DFT results

According to DFT-PBEsol, orthorhombic AgCuMoPd5 [Fmm2] (remark: doubtful: it relaxed to a cell whose proportions differ from the given one's by over 8%) has a density of states within about 0.4 eV of the Fermi level of 0.763 states/eV per atom and an energy of mixing from MoPd5Ag2 and MoPd5Cu2 in the I4/mmm structure of 17.71 meV/atom.
According to HISS, a neutral Cd-on-Sn antisite defect in tetragonal As4Cd2GeSn [I-42m] (32-atom cell) has a density of states within about 0.4 eV of the Fermi level of 0.254 states/eV per atom.
According to TM, neutral interstitial C in orthorhombic MoNbTa6 [Cmmm] (32-atom cell) has a density of states within about 0.4 eV of the Fermi level of 1.082 states/eV per atom.
According to r²SCAN+rVV10, a neutral vacancy on the Sb sublattice in trigonal GaNi4SbZr2 [P-3m1] (32-atom cell) has a density of states within about 0.4 eV of the Fermi level of 0.538 states/eV per atom.
At the DFT (r2SCAN) level, a neutral Au-on-Ga antisite defect (5-fold site) in tetragonal AuBa2Ga3Ge4 [P-4m2] (40-atom cell) shows a density of states within about 0.4 eV of the Fermi level of 0.310 states/eV per atom.
According to r²SCAN+D3(BJ)-ATM, neutral interstitial B in orthorhombic N2OZr6 [Pnnm] (36-atom cell) has a density of states within about 0.4 eV of the Fermi level of 0.573 states/eV per atom.
According to r²SCAN+rVV10, orthorhombic MoO8W2 [Amm2] has a density of states within about 0.4 eV of the Fermi level of 0.294 states/eV per atom.
At the AM05 level, a Lu dopant on a La site in monoclinic Al2CFe2La2 [C2/m] (1 in 8) shows a density of states within about 0.4 eV of the Fermi level of 0.765 states/eV per atom.
According to DFT (r2SCAN), Zr substituting for Hf in HfTiP [P31m] (1 in 9) has a density of states within about 0.4 eV of the Fermi level of 0.795 states/eV per atom.
At the optB88-vdW level, tetragonal AsMnRb [P4/nmm] shows a density of states within about 0.4 eV of the Fermi level of 0.477 states/eV per atom and a largest spin moment on one atom of 3.180 μB. Experiment gives it an ordered moment of 4.05 μB (for Mn, at 10.6 K, by neutron diffraction).
According to DFT (r2SCAN), a neutral vacancy on the B sublattice (site 1 of 2) in hexagonal B8ScV3 [P6/mmm] (48-atom cell) has a density of states within about 0.4 eV of the Fermi level of 0.297 states/eV per atom.
According to DFT-PBEsol, a neutral Cu-on-Ga antisite defect (4-fold site) in triclinic Ca3Cu8Ga3 [P-1] (28-atom cell) has a density of states within about 0.4 eV of the Fermi level of 0.410 states/eV per atom.
According to DFT (r2SCAN), a Cd dopant on a Nb site in D022 NbPd3 (1 in 9) has a density of states within about 0.4 eV of the Fermi level of 0.476 states/eV per atom.
At the SOGGA level, rhombohedral Fe7V6 [R-3m] (remark: doubtful) shows a density of states within about 0.4 eV of the Fermi level of 1.342 states/eV per atom, a spin polarisation near the Fermi level of -3.93 % and a largest spin moment on one atom of 1.375 μB.
At the DFT (r2SCAN) level, trigonal CCr3N5Ti3 [P3m1] (remark: not the ground state) shows a density of states within about 0.4 eV of the Fermi level of 0.366 states/eV per atom, a spin polarisation near the Fermi level of 37.05 % and a largest spin moment on one atom of 2.597 μB.
At the SCAN+rVV10 level, rhombohedral In2LaMgPd4 [R-3m] shows a density of states within about 0.4 eV of the Fermi level of 0.458 states/eV per atom.